| Crystal | Symmetry | Case | Functional | Remark | Result | lab value |
|---|---|---|---|---|---|---|
| AlAuAg₂ | P4/mmm | - | DFT (PBEsol) | - | elastic constant C13 118.1 GPa; elastic constant C33 138.8 GPa; elastic constant C44 45.79 GPa; Poisson's ratio (Hill average) 0.386; longitudinal speed of sound in a polycrystal 3.894 km/s; transverse speed of sound in a polycrystal 1.678 km/s | - |
| Cr7Pt | I4/mmm | - | DFT (PBEsol) | doubtful | density of states within about 0.2 eV of the Fermi level 0.844 states/eV per atom; spin polarisation near the Fermi level 27.78 %; largest spin moment on one atom 1.143 μB | - |
| BiAlTe | Cmc2₁ | lattice parameters set to AlBiSe values | rev-vdW-DF2 | - | density of states within about 0.2 eV of the Fermi level 0.224 states/eV per atom | - |
| Zn₂Cd₅Se₇ | R3m | under biaxial strain of +1% in the (0001) plane | HSE06 hybrid DFT | - | strain normal to the (0001) plane -0.771 % | - |
| Ni₃Ti₄ | P6/mmm | - | r2SCAN meta-GGA | - | bulk modulus 166 GPa | - |
| alpha-PbO2-type tin dioxide | Pbcn | -1.2% axial strain in the [001] direction | HSE06 hybrid DFT | - | computed smallest direct gap 3.254 eV; median energy of the optical transitions 11.22 eV; energy relative to the unstrained cell 1.394 meV/atom; uniaxial stress, positive in tension -2.959 GPa | SnO2 (Pbcn): band gap = 3.74 eV (film, optical transmission) |
| HfPdNiGa | F-43m | - | SCAN | doubtful: it includes the strain energy of another functional's geometry | energy of formation -0.66 eV/atom | - |
| orthorhombic iron(II) disulfide | - | - | DFT (PBEsol) | without LO-TO splitting | top optical phonon 482 cm-1 | highest zone-centre phonon = 455 cm⁻¹ (Raman scattering) |
| BaLi2Ga | R-3m | - | PET-OMAD-S (machine-learned potential) | - | elastic constant C44 8.85 GPa; Poisson's ratio (Hill average) 0.284; longitudinal speed of sound in a polycrystal 3.148 km/s; transverse speed of sound in a polycrystal 1.727 km/s; elastic Debye temperature 193.9 K | - |
| SnCdPb₂Se₂S₂ | Pm | under biaxial strain of -0.8% in the (100) plane | MACE-MPA-0 (machine-learned potential) | - | volume 26.1 Å³/atom | - |
| SnZrSr₂O₆ | Pmm2 | - | SevenNet-l3i5 (machine-learned potential) | - | energy of formation -2.70 eV/atom | - |
| Ge6Si5C5 | Cm | at 4 GPa | WC | - | density of states within about 0.4 eV of the Fermi level 0.220 states/eV per atom | - |